Calculated properties

ZrO2 [Pca21], (100) surface, 5.3 Å film | DFT (PBE) | EA 3.43 eV; vs measured: ZrO2 (phase not stated): electron affinity 2.5 eV
(11$\bar{2}$0)-oriented rhombohedral NaYS$_{2}$ surface [No. 166], 8.0 Å film | revPBE | VBM depth below vacuum 4.95 eV
AlIn$_{4}$GaSe$_{6}$, free-standing 2D crystal | DFT (PBE) (remark: doubtful) | VBM depth below vacuum 5.82 eV
Al$_{2}$O$_{3}$, (0001) surface slab, about 9 Å thick, with Ga for the outermost Al | DFT (PBEsol) | EA 2.46 eV
(110)-oriented monoclinic WP$_{2}$ surface, 8.7 Å film | DFT (PBEsol) | calculated E$_{gap}$ 0.00 eV; vs measured: bulk WP2 (Cmc21): band gap 0 eV (a metal, no gap)
rhombohedral CSi$_{7}$ [No. 146], Al at the Si position (Al$_{\mathrm{Si}}$) (site 2 of 3), 1 in 28 | DFT (PBEsol) | cell length a 8.785 Å | lattice constant c 5.629 Å | mean dopant–nearest-neighbour distance 2.029 Å | ΔV$_{atom}$/V$_{atom}$ 0.760 %
monoclinic Ba$_{2}$Mg$_{3}$HfZrCo$_{2}$ [No. 6] | r2SCAN meta-GGA (remark: doubtful: it includes the strain energy of another functional's geometry) | excess enthalpy over a mechanical mixture of P2/m Ba$_{2}$Mg$_{3}$Zr$_{2}$Co$_{2}$ and P2/m Ba$_{2}$Mg$_{3}$Hf$_{2}$Co$_{2}$ 0.476 meV/atom
Sn2SeS3 [P-3m1], sheet, 1 layer | PBE+D3(BJ) | hole effective mass (harmonic mean over directions) 0.479 m0
(010)-oriented orthorhombic SnGeN$_{2}$ surface [No. 46], 7.7 Å film | DFT (PBEsol) | mean NN distance 1.914 Å | distance between the top and bottom atomic planes of the slab 5.908 Å | shortest interatomic distance 1.756 Å
tetragonal IrPtNiAl$_{3}$ [No. 99] | r2SCAN meta-GGA | electronic density of states near the Fermi level (within about 0.4 eV) 0.311 states/eV per atom
(100)-oriented orthorhombic SnGe surface [No. 25], 11.0 Å film, hydrogen-capped | SCAN | calculated minimum direct energy gap 0.339 eV
Ti3MoN2 [Imm2], (100) surface, 8.3 Å film | DFT (PBE) | work function 3.56 eV
(110)-oriented L10 NiFe surface, 8.7 Å film | DFT (PBEsol) | mean NN distance 2.439 Å | distance between the top and bottom atomic planes of the slab 6.961 Å | shortest interatomic distance 2.422 Å
Ge2Si3 [C2/m], (001) surface, 5.4 Å film, hydrogen-capped | DFT (PBEsol) | VBM depth below vacuum 5.29 eV
triclinic Na$_{4}$SiO$_{4}$ [No. 2] | SevenNet-0 (machine-learned potential) | ΔH$_{f}$ -2.11 eV per atom; vs measured: formation enthalpy -490.3 kcal/mol (single crystal, 298 K)
InGa2As3 [P21], Zn substituting for Ga (site 1 of 2), 1 in 8 | DFT (PBEsol) | cell length a 4.065 Å | b-axis length 6.755 Å | lattice constant c 10.87 Å | mean dopant-site bond length (CN = 4) 2.433 Å | ΔV$_{atom}$/V$_{atom}$ -0.889 %
GeSi9C4 [Cm] | r2SCAN meta-GGA | cell length a 15.03 Å | b-axis length 3.395 Å | lattice constant c 8.458 Å
RuCoAl2 [P4/mmm] | DFT (PBEsol) | ΔH$_{f}$ -0.60 eV per atom
cinnabar HgTe [P3121], (10-10) surface, 9.6 Å film | PBEsol+D3(BJ) | calculated minimum direct energy gap 0.774 eV; vs measured: bulk HgTe (F-43m): band gap 0 eV (a semimetal, at an unstated temperature)
Ba2SrHf3O9 [Cmmm] | DFT (PBEsol) | ΔH$_{f}$ -3.50 eV per atom
2H-SnS2 [P-3m1] | PBE+D3(BJ) | volume 22.6 Å^3/atom
trigonal SnSi$_{4}$C$_{5}$ [No. 156], neutral Si vacancy defect (v$_{\mathrm{Si}}$) (site 2 of 4), 30-atom cell, from the pure elements | r2SCAN meta-GGA (remark: doubtful: it includes the strain energy of another functional's geometry) | formation energy E$_{f}$ 7.21 eV
cubic ZnAl$_{2}$Se$_{4}$ [No. 227] | SevenNet-l3i5 (machine-learned potential) | ΔH$_{f}$ -0.81 eV per atom
TaNbAsP [Imm2], (010) surface, 5.1 Å film | r2SCAN meta-GGA (remark: doubtful: it includes the strain energy of another functional's geometry) | surface energy per unit area 2.75 J/m2
aluminum chloride [C2/m], 2D sheet, number of layers: 2 | rSCAN | VBM depth below vacuum 8.24 eV
tetragonal RhTaO$_{4}$ [No. 109] | DFT (PBEsol) | cell length a 6.692 Å | lattice constant c 5.952 Å | D$_{calc}$ 8.669 g/cm^3 | mean NN distance 1.963 Å | mean separation ⟨d⟩ between rhodium and its 6 closest neighbors 2.018 Å
monoclinic WMo$_{2}$S$_{3}$Se$_{3}$ [No. 8], free-standing 2D crystal, 2 layers | DFT (PBEsol) (remark: doubtful) | VBM depth below vacuum 4.93 eV
MoSSe [P-3m1], sheet, 4 layers | HSE06@PBE | EA 3.54 eV
(11$\bar{2}$0)-oriented CuPt-ordered Ga$_{2}$PAs surface [No. 160], 4.0 Å film | HSE06@PBE | VBM depth below vacuum 5.83 eV
(11$\bar{2}$0)-oriented trigonal NaLi$_{5}$P$_{2}$ surface [No. 156], 6.5 Å film | HSE06 hybrid DFT | EA 2.24 eV
(100)-oriented tetragonal RbTlO surface [No. 129], 12.7 Å film | DFT (PBEsol) | surface energy per unit area 0.12 J/m2
trigonal W$_{2}$S$_{3}$Se [No. 156], neutral S vacancy defect (v$_{\mathrm{S}}$) (site 1 of 3), 24-atom cell | vdW-DF2 | calculated widest gap in the density of states around E$_{F}$ 0.555 eV | calculated E$_{gap}$ (HOMO-LUMO) 0.555 eV